First-principles data

Au₂SrO₄ (I4₁/a, No. 88) by DFT-r2SCAN -> bulk modulus 109 GPa
YTeCl (P2₁/m, No. 11) by r2SCAN, of the electrons alone -> birefringence 0.399, refractive index 2.140
AlTaO4 (Pbcn) by DFT-r2SCAN -> electronic permittivity 4.50, lowest optical vibration at Γ 90 cm⁻¹, highest vibration at Γ, with the longitudinal shift 870 cm⁻¹
trigonal barium silicide by PBEsol, at 300 K with vibrations -> volume at 300 K with vibrations by PBEsol 24.75 Å³ per atom; vs experiment: volume = 25.20 Å³/atom (diffraction)
tetragonal AuCsBr₃ perovskite by r2SCAN+rVV10 -> theoretical Kane energy of the transition across the least direct gap 3.35 eV
KBa4Nb3S12 (P1) by r2SCAN+rVV10 -> density 3.38 g/cm³, energy above competing phases 31 meV/atom, cohesive energy 5.07 eV/atom
BaGa (Pm-3m) by DFT-r2SCAN -> theoretical band gap 0.00 eV
Rb2NaTa3O9 (Amm2), no spin by DFT-r2SCAN -> volume 12.9 Å³/atom